DFT results

Crystal; Symmetry; Case; experiment; Functional; Remark; Result
Li2NbF6; P312; -; -; r2SCAN; -; "ρ_calc 3.726 g cm⁻³; nearest-neighbor distance averaged over all atoms 1.997 Å; lattice parameter a 5.207 Å; cell length c 4.190 Å; ⟨d⟩ from the Nb site to its 6 NNs 1.986 Å"
YSeH; P-6m2; -; a = 3.833 Å; HSE06; -; "ρ_calc 5.683 g cm⁻³; nearest-neighbor distance averaged over all atoms 2.454 Å; lattice parameter a 3.825 Å; cell length c 3.895 Å; ⟨d⟩ from the Y site to its 3 NNs 2.208 Å"
Nb6GaPt; Pm-3; -; -; r2SCAN; -; "ρ_calc 9.909 g cm⁻³; nearest-neighbor distance averaged over all atoms 2.633 Å; lattice parameter a 5.165 Å; ⟨d⟩ from the Pt site to its 12 NNs 2.880 Å"
AlGaO3; C2/c; -; -; HSE06; -; "ρ_calc 4.905 g cm⁻³; nearest-neighbor distance averaged over all atoms 1.842 Å; lattice parameter a 9.345 Å; unit-cell parameter b 8.473 Å; cell length c 5.003 Å; cell angle beta (conventional cell) 98.34 deg"
La3YAu4Sn4; C2/m; -; -; r2SCAN; -; "ρ_calc 9.355 g cm⁻³; nearest-neighbor distance averaged over all atoms 2.902 Å; lattice parameter a 18.34 Å; unit-cell parameter b 4.687 Å; cell length c 8.139 Å; cell angle beta (conventional cell) 116.2 deg"
TaSe2; P21/c; -; TaSe2 (2H, P63/mmc): density 8.669 g/cm³; r2SCAN; -; "ρ_calc 8.149 g cm⁻³; nearest-neighbor distance averaged over all atoms 2.498 Å; lattice parameter a 6.957 Å; unit-cell parameter b 6.421 Å; cell length c 7.025 Å; cell angle beta (conventional cell) 118.3 deg"
Mo2WSnS8; Amm2; -; -; rVV10; -; "ρ_calc 5.167 g cm⁻³; nearest-neighbor distance averaged over all atoms 2.466 Å; lattice parameter a 12.12 Å; unit-cell parameter b 6.771 Å; cell length c 11.76 Å; ⟨d⟩ from the W site to its 6 NNs 2.460 Å"
Cu2HgSnS2Se2; P1; -; -; r2SCAN; -; "ρ_calc 6.044 g cm⁻³; nearest-neighbor distance averaged over all atoms 2.381 Å; lattice parameter a 6.929 Å; unit-cell parameter b 6.971 Å; cell length c 8.038 Å"
YSc2Ga2N5; R3m; -; -; r2SCAN; -; "ρ_calc 5.731 g cm⁻³; nearest-neighbor distance averaged over all atoms 2.218 Å; lattice parameter a 3.196 Å; cell length c 38.15 Å; ⟨d⟩ from the Ga site to its 6 NNs 2.187 Å"
PbBi2HfO6; R3; -; -; HSE06; -; "ρ_calc 9.423 g cm⁻³; nearest-neighbor distance averaged over all atoms 2.163 Å; lattice parameter a 6.026 Å"
GeZrO3; Pm-3m; -; -; HSE06; -; "ρ_calc 5.121 g cm⁻³; nearest-neighbor distance averaged over all atoms 2.217 Å; lattice parameter a 4.096 Å; ⟨d⟩ from the Zr site to its 6 NNs 2.048 Å"
Cu3Ni; P63/mmc; -; -; r2SCAN; -; "ρ_calc 9.253 g cm⁻³; nearest-neighbor distance averaged over all atoms 2.499 Å; lattice parameter a 5.019 Å; cell length c 4.102 Å; ⟨d⟩ from the Ni site to its 12 NNs 2.508 Å"
K4Cd4As2BiSb; I4mm; -; -; r2SCAN; -; "ρ_calc 4.967 g cm⁻³; nearest-neighbor distance averaged over all atoms 3.091 Å; lattice parameter a 6.667 Å; cell length c 16.34 Å; ⟨d⟩ from the Cd site to its 4 NNs 2.912 Å"
MnRh5Ga6; Immm; -; -; PBEsol; -; "ρ_calc 10.39 g cm⁻³; nearest-neighbor distance averaged over all atoms 2.542 Å; lattice parameter a 4.198 Å; unit-cell parameter b 5.962 Å; cell length c 12.61 Å; ⟨d⟩ from the Rh site to its 8 NNs 2.587 Å"
USb2; P4/nmm; -; density 10.04 g/cm³ (tetragonal), a = 4.27, c = 8.748 Å (anti-Cu2Sb type, single crystal); PBEsol; not the ground state; "ρ_calc 10.39 g cm⁻³; nearest-neighbor distance averaged over all atoms 3.049 Å; lattice parameter a 4.250 Å; cell length c 8.523 Å; mean first-shell distance at the Sb site 3.093 Å"
Na3LiSe4; Amm2; -; -; HSE06; -; "ρ_calc 2.743 g cm⁻³; nearest-neighbor distance averaged over all atoms 2.582 Å; lattice parameter a 5.235 Å; mean first-shell distance at the Se site 2.401 Å"
CBr2O4; Pna21; -; -; r2SCAN+rVV10; -; "ρ_calc 3.504 g cm⁻³; nearest-neighbor distance averaged over all atoms 1.508 Å; lattice parameter a 17.14 Å; unit-cell parameter b 3.922 Å; cell length c 6.650 Å; mean first-shell distance at the O site 1.440 Å"
Pd3InSn3Bi; Pmm2; at 4.5 GPa; -; PBEsol; -; "ρ_calc 10.06 g cm⁻³; nearest-neighbor distance averaged over all atoms 2.743 Å; mean first-shell distance at the Pd site 2.846 Å"
IrRuNiSi3; Pm; -; -; PBEsol; -; "ρ_calc 9.585 g cm⁻³; nearest-neighbor distance averaged over all atoms 2.370 Å; lattice parameter a 5.019 Å; unit-cell parameter b 2.904 Å; cell length c 10.37 Å; cell angle beta (conventional cell) 90.08 deg"
Na4LiI5; R-3m; -; -; HSE06; -; "ρ_calc 3.728 g cm⁻³; nearest-neighbor distance averaged over all atoms 3.182 Å; lattice parameter a 4.510 Å; cell length c 55.64 Å; ⟨d⟩ from the Li site to its 6 NNs 3.085 Å"
V3Pt; Pm-3m; -; a = 3.918 Å (diffraction); PBEsol; -; "ρ_calc 10.60 g cm⁻³; nearest-neighbor distance averaged over all atoms 2.681 Å; lattice parameter a 3.792 Å; ⟨d⟩ from the V site to its 12 NNs 2.681 Å"
Nb2Ru7; C2/m; -; -; r2SCAN; -; "ρ_calc 11.06 g cm⁻³; nearest-neighbor distance averaged over all atoms 2.521 Å; lattice parameter a 4.681 Å; unit-cell parameter b 9.085 Å; cell length c 6.728 Å; cell angle beta (conventional cell) 110.3 deg"
C6H7NSe3; P21/m; -; -; HSE06+D3; -; "ρ_calc 2.370 g cm⁻³; nearest-neighbor distance averaged over all atoms 1.281 Å; lattice parameter a 6.737 Å; unit-cell parameter b 7.157 Å; cell length c 9.604 Å; cell angle beta (conventional cell) 92.91 deg"
VPt2S6; R-3; spins alternating (0001) planes; -; r2SCAN+rVV10; -; "ρ_calc 6.344 g cm⁻³; nearest-neighbor distance averaged over all atoms 2.390 Å"